KO4Cl (space group I41/a)
functional: PBEsol
V/N: 15.1 A^3/atom
experiment: KO4Cl (Pnma): volume = 14.80 Å³/atom (120 K, diffraction)